Computed values

When In2PAs (R3m) (+2% biaxial strain in the (0001) plane) is calculated with PET-OMat-S (machine-learned potential), the volume is 29 Å³ per atom.

We ran rMS-RPBEl on PtAg₂Cu₄ (I4/mmm) and found that its volume is 15 Å³ per atom.

When Ag3SbS2Se2 (C2) is calculated with PET-OMAD-S (machine-learned potential), the volume is 25 Å³ per atom.

When SrNiCuSi (P-6m2) is calculated with r²SCAN, the volume is 19 Å³ per atom.

We ran GGA-PBEsol on CrFeIr₂ (I-4m2) (remark: doubtful) and found that its volume is 13 Å³ per atom.

When FeAu₇ (Fm-3m) is calculated with MACE-MPA-0 (machine-learned potential) (remark: not the ground state), the volume is 18 Å³ per atom.

We ran HSE06+D3(BJ) on GaTe (R-3m) (-0.75% uniaxial strain along [11-20]) and found that its volume is 29 Å³ per atom. In experiments on unstrained GaTe (C2/m), the volume is 29.94 Å³/atom (diffraction).

When Sc₃Se₂S (Cmcm) is calculated with vdW-DF-C09, the volume is 19 Å³ per atom.